Simulation summary

formula & space group & case & measured & method & remark & result \\
\hline
Rb2CuF6 & I4/mmm & - & - & r²SCAN & - & density 3.85 g/cm³; cohesive energy (E$_{coh}$) 3.40 eV/atom \\
K1 P1 Zn1 & P6$_{3}$/mmc, no. 194 & - & - & evGW0 from PBE & - & minimum direct band gap (evGW0) 1.96 eV \\
KV3O5 & P21 & - & - & r²SCAN+U & - & net magnetic moment μ 0.00 μ_B/atom \\
F6 Fe1 Mn1 & C2/c, no. 15 & - & - & a study of an altermagnet's splitting in HSE06 (with r²SCAN+U's k-mesh correction) & from a coarse k-mesh & HSE06 mean altermagnetic band splitting 0.110 eV \\
Al3 Ni1 & Pnma, no. 62 & - & - & r²SCAN & - & incompressibility 126 GPa \\
Br4 Cl1 Lu1 Rb2 & Cmcm, no. 63 & - & - & PBE & - & calculated E$_{g}$ 4.22 eV \\
Ca6 Cu2 Sn7 & C2/m, no. 12 & - & volume = 26.78 Å³/atom (293 K, diffraction) & PBE & - & volume per atom 27.2 Å³ per atom \\
RbCN & R3m & - & - & HSE06 & - & calculated minimum direct energy gap 7.30 eV \\
Mo1 Se2 Ta3 & P4mm, no. 99 & - & - & r²SCAN+rVV10 & - & E$_{f}$ -0.41 eV/atom \\
Hg1 Sb3 Zr5 & P6$_{3}$/mcm, no. 193 & - & - & r²SCAN & - & volume per atom 21.8 Å³ per atom \\
Nb5Si3B & P63/mcm & - & - & r²SCAN & - & volume per atom 14.8 Å³ per atom \\
O9 Sr4 Ta2 & P321, no. 150 & - & O9 Sr4 Ta2 (cubic): band gap = 4.81 eV (powder) & HSE06 & - & calculated E$_{g}$ 5.44 eV \\
GdFeO3-type YVO$_{3}$ & - & - & - & PBE & - & density 5.51 g/cm³; signed distance to the hull of all other phases (positive above) 20 meV atom⁻¹; cohesive energy (E$_{coh}$) 6.71 eV/atom; DOS(E$_{F}$) 0.64 per eV per atom \\
In1 S6 Sc1 Zr2 & P6$_{3}$/mcm, no. 193 & - & - & r²SCAN+rVV10 & - & net magnetic moment μ 0.00 μ_B/atom \\
orthorhombic perovskite lanthanum orthochromite & - & double counting: following, kelvin: 600 & LaCrO3 (Pnma): band gap = 3.21 eV (powder) & PBEsol+DMFT at 600 K, paramagnetic & - & DMFT gap in the paramagnetic phase 2.5 eV; largest dynamically screened local magnetic moment along a single axis in the paramagnetic phase (DMFT) 2.9 μB; maximum DMFT instantaneous local moment √⟨m_z²⟩ 3.02 μB \\
chalcopyrite BeSiAs$_{2}$ & I$\bar{4}$2d, no. 122 & - & - & PBE & - & volume per atom 19.3 Å³ per atom \\